| compound | space group | system | method | remark | ω_max(Γ) [1/cm] | observed |
|---|---|---|---|---|---|---|
| Bi2RuFeO6 | R3, #146 | - | MACE-MPA-0 (machine-learned potential) | without LO-TO splitting | 394 | - |
| MgRhGe3 | I4mm, #107 | - | PET-OMat-S (machine-learned potential) | without LO-TO splitting | 241 | - |
| CuPt-type In0.5Ga0.5P | - | under biaxial strain of -2% in the (0001) plane | GFN1-xTB (tight binding) | without LO-TO splitting | 354 | unstrained In0.5Ga0.5P (alloy, F-43m): highest zone-centre phonon = 372 cm⁻¹ (infrared transmission) |
| MgAg2Sc | Fm-3m | - | DFT (PBE) | without LO-TO splitting | 226 | - |
| ordered HgSe0.5Te0.5 | R3m, #160 | - | PET-MAD-S 1.6+D3(BJ) (machine-learned potential) | without LO-TO splitting | 163 | - |
| MgGa2GeN4 | I-4, #82 | under biaxial strain of -0.75% in the (001) plane | DFT (PBEsol) | without LO-TO splitting | 702 | - |
| RbBr2F | P4/mmm, #123 | - | DFT (PBEsol) | without LO-TO splitting | 279 | - |
| In2AlN2As | Pm | - | PET-OMat-S (machine-learned potential) | without LO-TO splitting | 602 | - |
| LiMgAs | Pnma, #62 | - | PBE+D3(BJ) | doubtful; without LO-TO splitting | 430 | - |
| RhCu2Al6 | P2/m, #10 | - | PET-OMAD-S (machine-learned potential) | without LO-TO splitting | 382 | - |
| h-BN | P63/mmc | +1.5% shear strain between [11-20] and [1-100] | optB88-vdW | without LO-TO splitting | 1362 | unstrained BN (hexagonal, AA' stacking, P63/mmc): highest zone-centre phonon = 1366 cm⁻¹ (Raman spectroscopy) |
| CdMg3SeTe3 | P4/mmm, #123 | - | PET-OMat-S (machine-learned potential) | without LO-TO splitting | 181 | - |
| ordered Mg0.5Zn0.5O | P3m1, #156 | - | DFT-LDA | without LO-TO splitting | 560 | - |
| LiBeBi | P4/nmm, #129 | - | PET-OMat-S (machine-learned potential) | without LO-TO splitting | 437 | - |
| YLi2B2C | I4/mmm, #139 | - | DFT (PBEsol) | without LO-TO splitting | 1404 | - |
| BiTeCl | - | two-dimensional (2D) nanosheet | DFT (PBEsol) | without LO-TO splitting | 192 | - |